According to r2SCAN, the (03-1) surface of Sc12Ti5N18 [P-1] has a surface energy of 1.36 J/m2.

At the phonons alone in r2SCAN, at 300 K level, the lanthanum dysprosium germanide La2Dy3Ge4 [No. 14] shows a mean free path of electrons at 300 K in r2SCAN of 1.9 nm.

According to evGW0 from r2SCAN, the tungsten molybdenum oxide WMoO6 [No. 6] has a least direct gap by evGW0 of 4.40 eV.

According to r2SCAN+rVV10, the (10-1) facet of trifluoramine oxide [No. 14] has a surface energy of 0.09 J/m2.

According to r2SCAN with the gap of G₀W₀@r2SCAN, with independent particles, Lu3Mg2GaTi2O12 [No. 142] (gap: G0W0) has a highest principal long-wave refractive index of 1.90 and an energy of the single oscillator that stands for its dispersion of 11.3 eV.

According to isotropic Eliashberg theory in r2SCAN, Ti2Mo2In intermetallic [No. 139] has a superconducting temperature by isotropic Eliashberg theory of 0.5 K.

Experiment gives TiO2 (P42/mnm) a Young's modulus of 284.2 GPa (density 4250 kg/m3, read from graph). Experiment gives TiO2 (phase not stated) a shear modulus of 113 GPa (polycrystal, 298 K). At the r2SCAN level, titanium dioxide [No. 12] shows a shear modulus of 46 GPa and a Young's modulus of 120 GPa.

At the r2SCAN+rVV10 level, MgGe4Se2 [No. 166] shows a formation energy of -0.49 eV/atom.

At the r2SCAN level, the niobium vanadium boride Nb2VB6 [No. 166] shows a density of 6.26 g/cm³, a cohesive energy of 6.81 eV/atom and a states at Fermi level of 0.302 per eV per atom.

According to r2SCAN+rVV10, the (001) surface of Rb2TlP7 [P1] (remark: perhaps lowered by a distortion) has a surface energy of 0.38 J/m2.

According to r2SCAN, LiMg2AlS4 [I-4] (temperature: 300) has a lattice thermal conductivity in its best direction at 300 K by the Boltzmann equation in r2SCAN of 19.07 W/(m K), a mean lattice thermal conductivity with one isotope of each element at 300 K by the Boltzmann equation in r2SCAN of 18.55 W/(m K), a share of the heat-carrying phonons' scattering that is by four-phonon collisions at 300 K by the Boltzmann equation in r2SCAN of 8.7 %, a free path beyond which half of the heat is carried at 300 K by the Boltzmann equation in r2SCAN of 95.3 nm, a lattice thermal conductivity along a at 300 K by the Boltzmann equation in r2SCAN of 19.07 W/(m K) and a lattice thermal conductivity along b at 300 K by the Boltzmann equation in r2SCAN of 19.07 W/(m K).

According to PBEsol, Ti5PS4 [No. 187] has a shear modulus of 112 GPa and a Young's modulus of 271 GPa.

At the r2SCAN+rVV10 level, BaSr2CaSnSeS4 [No. 1] shows a density of 4.04 g/cm³, an energy above competing phases of 76 meV/atom and a cohesive energy of 4.70 eV/atom.

According to r2SCAN+rVV10, the cadmium zinc hafnium nitride CdZnHf2N4 [No. 156] has a bulk modulus of 194 GPa.

At the r2SCAN level, baddeleyite-type scandium oxyfluoride (temperature: 300) shows a lattice thermal conductivity along c at 300 K by the Boltzmann equation in r2SCAN of 9.18 W/(m K).

According to PET-MAD, harmonic, on a structure that the potential relaxed and DFT didn't, the potassium lead thorium fluoride K3Pb5ThF17 [No. 26] (element: F) has a lowest optical phonon at Γ (negative if imaginary) by a learned potential of -40 cm⁻¹, a highest phonon at Γ without the LO shift by a learned potential of 456 cm⁻¹, a lowest phonon among the waves that double the cell (negative if imaginary) by a learned potential of -56 cm⁻¹, a most imaginary phonon (negative, or 0 if there is none) by a learned potential of -56 cm⁻¹ and a top of the phonon spectrum by a learned potential of 466 cm⁻¹.

According to r2SCAN, of the electrons alone, at long wavelengths, CsRbHfWO3(BO3)2 [Pna21] has a birefringence of 0.005 and a refractive index of 1.969.

As measured, ZrI2 (P21/m) has a volume of 31.61 Å³/atom (diffraction). According to HSEsol, zirconium diiodide [No. 194] has a volume of 30.3 Å³/atom.

According to HSE06, the zinc aluminum tin arsenide ZnAl2SnAs4 [No. 121] has a calculated band gap of 1.62 eV.

According to r2SCAN, the (01-18) facet of MgPdSn intermetallic [No. 166] has a work function of 4.24 eV.

According to r2SCAN, the calcium tantalum nitride CaTaN2 [No. 227] has a contrast of the reflectance between polarisations at 633 nm of 0 points, a mean ε2 of the transitions between bands from 800 to 2500 nm of 16.1, a mean absorption of a small sphere in water from 700 to 1350 nm of 11.5 μm² per μm³ and a mean absorption of a small sphere in water from 400 to 700 nm of 25.8 μm² per μm³.

According to r2SCAN+rVV10, the lanthanum vanadium antimonide LaVSb3 [No. 57] has a formation energy of -0.74 eV/atom.

According to r2SCAN, AgCu2PSe4 [Pmn21] has a density of 5.54 g/cm³, an energy above competing phases of 0 meV/atom and a cohesive energy of 3.21 eV/atom.

In the lab, Ca3Co2O6 (R-3c) shows a band gap of 1.35 eV (film, UV-visible absorption). According to HSE06, the calcium cobalt oxide Ca3Co2O6 [No. 167] has a calculated least direct gap of 2.43 eV.